Simulation summary

AlTiZrHfN in Pmma, No. 51 (2 + 2 superlattice) was studied in DFT (r2SCAN), where its mean separation ⟨d⟩ between titanium and its 2 closest neighbors equals 2.127 Å.
Within DFT (PBEsol), Co₂Rh₂RuAg in Pm, No. 6 (2 + 2 superlattice) is found to have a near-Fermi-level density of states (DOS, window half-width ≈ 0.4 eV) of 1.308 states/eV per atom, a spin polarization around the Fermi energy of -13.72 % and a largest on-site spin moment of 1.700 μB.
NiCoPt₂Pd₂ in P4mm, No. 99 (1 + 1 superlattice) was studied in EAM (force field), where its Voigt–Reuss–Hill shear modulus equals 62.84 GPa, its isotropic Young's modulus in the Voigt–Reuss–Hill (VRH) scheme equals 172.3 GPa, its max. Γ phonon freq. (computed cell) equals 246.5 cm^-1, its Voigt-Reuss-Hill Poisson ratio ν_VRH equals 0.371, its longitudinal wave speed c_L in a polycrystal equals 4.561 km s⁻¹ and its isotropic aggregate V_S equals 2.065 km s⁻¹.
MnAsTe2 in R-3m (2 + 2 superlattice) was studied in DFT (PBEsol), where its near-Fermi-level density of states (DOS, window half-width ≈ 0.4 eV) equals 0.695 states/eV per atom, its spin polarization around the Fermi energy equals -27.07 % and its largest on-site spin moment equals 3.634 μB.
Within DFT (r2SCAN), Au₂Cr₃V₃ in R32, No. 155 (1 + 1 superlattice) is found to have a total magnetic moment per atom of 0.43 Bohr magnetons per atom.
AuCsTe in Cmcm, No. 63 was studied in r2SCAN+D3(BJ), where its calculated electronic band gap equals 1.95 eV.
Within MACE-MPA-0 (machine-learned potential), IrTaP in Pnma, No. 62 is found to have a volume per atom of 14.5 Å^3/atom.
AuAg in Pmma, No. 51 (1 + 1 superlattice) was studied in MS2, where its calculated electronic band gap equals 0.00 eV.
Within DFT (PBEsol), γ-TiAl in P4/mmm is found to have an E_f of -0.41 eV per atom. As measured, it has a formation enthalpy of -72.7 kJ/mol.
Cd₂Nb₄TiZr in P-4m2, No. 115 (1 + 1 superlattice) was studied in DFT (PBEsol), where its near-Fermi-level density of states (DOS, window half-width ≈ 0.4 eV) equals 1.201 states/eV per atom, its Voigt–Reuss–Hill shear modulus equals 40.15 GPa, its isotropic Young's modulus in the Voigt–Reuss–Hill (VRH) scheme equals 110.3 GPa, its max. Γ phonon freq. (computed cell) equals 268.8 cm^-1, its Voigt-Reuss-Hill Poisson ratio ν_VRH equals 0.374 and its longitudinal wave speed c_L in a polycrystal equals 4.893 km s⁻¹.
Ca2Ni3CuSiGe in P3m1 (1 + 1 superlattice) was studied in DFT (r2SCAN), where its E_f equals -0.45 eV per atom.
ScLuH₂Br₄ in P-6m2, No. 187 (1 + 1 superlattice) was studied in r2SCAN+D3(BJ), where its harmonic average of the effective mass of holes over crystal directions equals 1.558 m_0.
Ga₂Co₂Sc in I4/mmm, No. 139 was studied in hybrid DFT (HSE06), where its calculated electronic band gap equals 0.00 eV.
BaCo2GaAs in Cmme (2 + 2 superlattice) was studied in DFT (PBEsol) (remark: doubtful: the average over energy may be far from the value at the Fermi level itself, and can even change the other way), where its near-Fermi-level density of states (DOS, window half-width ≈ 0.4 eV) equals 0.733 states/eV per atom.
Within r2SCAN+D3(BJ), BiSeI in P6₃mc, No. 186 is found to have an elastic stiffness c33 of 24.52 GPa, an elastic stiffness c44 of 7.51 GPa and a Voigt-Reuss-Hill Poisson ratio ν_VRH of 0.273.
Within DFT-LDA, Bi₄TeSeS in R-3m, No. 166 (2 + 2 superlattice) is found to have a volume per atom of 29.7 Å^3/atom.
Sr2Pt4SnGeSi2 in P21/m (2 + 2 superlattice) was studied in PET-MAD-S 1.6 (machine-learned potential), where its volume per atom equals 19.8 Å^3/atom.
Ga₂Al₂N₂PAs in Amm2, No. 38 (1 + 1 superlattice) was studied in PBEsol+D3, where its calculated electronic band gap equals 0.00 eV.
Cu6TiIn in Pmm2 (1 + 1 superlattice) was studied in DFT (PBEsol), where its near-Fermi-level density of states (DOS, window half-width ≈ 0.4 eV) equals 0.509 states/eV per atom.
Within PET-OMAD-S (machine-learned potential), Ru₂V₃Nb₃ in C2/m, No. 12 (2 + 2 superlattice) is found to have an E_f of -0.18 eV per atom.
Within DFT (PBEsol), Co₂RuFeSc₈ in P422, No. 89 (1 + 1 superlattice) is found to have a volume per atom of 18.2 Å^3/atom.
Within OFR2, Cu2SiGeAs2Te2 in R3m (1 + 1 superlattice) (remark: doubtful: it includes the strain energy of another functional's geometry) is found to have an E_f of -0.02 eV per atom.
Within MACE-MPA-0 (machine-learned potential), InCuMg₂Sr in I4mm, No. 107 is found to have a Voigt–Reuss–Hill shear modulus of 13.67 GPa, an isotropic Young's modulus in the Voigt–Reuss–Hill (VRH) scheme of 36.20 GPa, an elastic stiffness c11 of 40.86 GPa, an elastic stiffness c12 of 28.44 GPa, an elastic stiffness c13 of 31.87 GPa and an elastic stiffness c33 of 44.34 GPa.
Within hybrid DFT (HSE06), Ti₂Si in P4/nmm, No. 129 is found to have a near-Fermi-level density of states (DOS, window half-width ≈ 0.4 eV) of 0.669 states/eV per atom, a Voigt–Reuss–Hill shear modulus of 39.64 GPa, an isotropic Young's modulus in the Voigt–Reuss–Hill (VRH) scheme of 108.8 GPa, an elastic stiffness c11 of 152.7 GPa, an elastic stiffness c12 of 143.8 GPa and an elastic stiffness c13 of 100.9 GPa.